DFT results

Compound & Space group & System & Method & Remark & Result & experiment \\
\hline
ordered CoGe$_{0.25}$Si$_{0.75}$ & Pmc2$_{1}$ & - & DFT (PBE) & - & density of states within about 0.4 eV of the Fermi level 0.579 states/eV per atom & - \\
O2 Ti1 & P4$_{2}$/nmc & at 2 GPa & DFT (PBE) & - & lowest optical phonon at the zone centre (negative if imaginary) -74.52 cm⁻¹ & - \\
Ga1 Lu1 O3 & P6$_{3}$/mmc & -1.2% uniaxial strain along [1-100] & PBE0@PBE & - & computed band gap 5.24 eV & - \\
Li1 Na1 Nb1 O2 & P3m1 & - & PBE+D3(BJ) & - & computed band gap 0.00 eV & - \\
Al1 N3 Y2 & R3 & - & PET-OMat-S (machine-learned potential) & - & volume 15.4 Å³ per atom & - \\
In2GaAlS6 & P-6m2 & - & SevenNet-0+D3(BJ) (machine-learned potential) & - & elastic constant C44 31.98 GPa; Poisson's ratio (Hill average) 0.390; longitudinal speed of sound in a polycrystal 4.958 km/s; transverse speed of sound in a polycrystal 2.106 km/s; elastic Debye temperature 257.5 K & - \\
Al1 Cu2 O4 Sc1 & C2/m & - & DFT (PBE) & - & mean electron mass 0.63 electron masses & - \\
ordered Ge$_{0.25}$Si$_{0.75}$ & P3m1 & - & DFT-LDA & - & lowest optical phonon at the zone centre (negative if imaginary) 82.00 cm⁻¹ & - \\
Se4 Sn1 V1 & P2/m & +3.6% uniaxial strain along [001] & PBE+D3(BJ) & - & computed band gap 0.00 eV & - \\
Bi1 Ga1 In2 Se6 & R3 & +5.4% shear strain between [11-20] and [0001] & PBE+D3(BJ) & doubtful & hole mass (harmonic mean over directions) 0.579 m_e & - \\
B5 In1 N6 & P-62m & at 4 GPa & r2SCAN+D3(BJ) & - & change in volume -8.006 % & - \\
Al1 K1 Te2 & I4/mcm & - & BLYP+D3 & - & computed smallest direct gap 1.766 eV & - \\
cubic perovskite SrNbO$_{3}$ & - & -1.5% biaxial strain in the (001) plane & MACE-MPA-0 (machine-learned potential) & - & volume 13.3 Å³ per atom & unstrained SrNbO3 (Pnma): volume 13.07 Å³/atom (diffraction) \\
ordered KLi$_{4}$Ta$_{0.5}$Nb$_{0.5}$O$_{5}$ & P1 & +1.6% biaxial strain in the (010) plane, other dimensions held & HSE06 hybrid DFT & - & computed band gap 5.68 eV & - \\
TiGeSi & F222 & +3% uniaxial strain along [100] & r2SCAN meta-GGA & - & density of states within about 0.2 eV of the Fermi level 0.317 states/eV per atom & - \\
Al1 As2 Ga2 P1 & P3m1 & +0.75% biaxial strain in the (11-20) plane & HSE06@PBE & - & computed smallest direct gap 1.740 eV & - \\
CoCrO4 & Pnma & - & SevenNet-0 (machine-learned potential) & - & volume 13.1 Å³ per atom & CoCrO4 (Cmcm): volume 11.92 Å³/atom (diffraction) \\
TaNbMo2Se8 & - & sheet, +0.75% uniaxial strain in its plane, at right angles to a shortest lattice vector & DFT (PBE) & - & computed band gap 0.00 eV & - \\
AsI3 & - & sheet & HSE06@PBE & - & computed smallest direct gap 2.936 eV & - \\
CsAuSe & Cmcm & +2.25% biaxial strain in the (001) plane, other dimensions held & DFT (PBEsol) & - & mean electron mass 0.36 electron masses & - \\
ordered Ge$_{0.5}$Si$_{0.5}$O$_{2}$ & C222$_{1}$ & - & DFT (PBE) & - & volume 15.3 Å³ per atom & - \\
HfTiO4 & I-4m2 & - & HSE06 hybrid DFT & - & computed band gap 3.80 eV & HfTiO4 (orthorhombic, Pbcn): optical gap 3.42 eV (film, as deposited, indirect allowed transition, XPS Hf:Ti 0.48:0.52, optical absorption) \\
Cd1 I1 Mn1 P1 & Cm & - & DFT (PBEsol) & - & net moment 0.00 μB per atom & - \\
rosiaite-type SrSb$_{2}$O$_{6}$ & - & - & r2SCAN meta-GGA & - & static permittivity 8.7 & - \\
Ba2 Mn1 Mo1 O6 & I4/mmm & - & HSE06 hybrid DFT & not the ground state & net moment 0.50 μB per atom & - \\
SbGa2N2As & I-4m2 & - & PBE+D3(BJ) & - & volume 17.7 Å³ per atom & - \\
Lu1 O3 Y1 & R32 & - & SevenNet-0 (machine-learned potential) & without LO-TO splitting & top optical phonon 576 cm⁻¹ & - \\
Bi2RuCoO6 & P4/mmm & - & SevenNet-0 (machine-learned potential) & - & elastic constant C44 7.24 GPa & - \\
Sr2HfPbO6 & Amm2 & - & GW (G₀W₀@PBE) & - & computed smallest direct gap 2.275 eV & - \\
BaMoSe4 & I41/a & - & PET-OMAD-S (machine-learned potential) & without LO-TO splitting & top optical phonon 358 cm⁻¹ & - \\
ordered Si$_{0.5}$Sn$_{0.25}$Ge$_{0.25}$ & P-4m2 & - & MACE-MPA-0 (machine-learned potential) & - & energy of formation 0.11 eV per atom & - \\
ordered In$_{0.5}$Ga$_{0.25}$Al$_{0.25}$N & Pm & - & DFT (PBE) & - & shortest distance from N to its first shell of neighbours 1.901 Å; longest distance from N to its first shell of neighbours 2.204 Å & - \\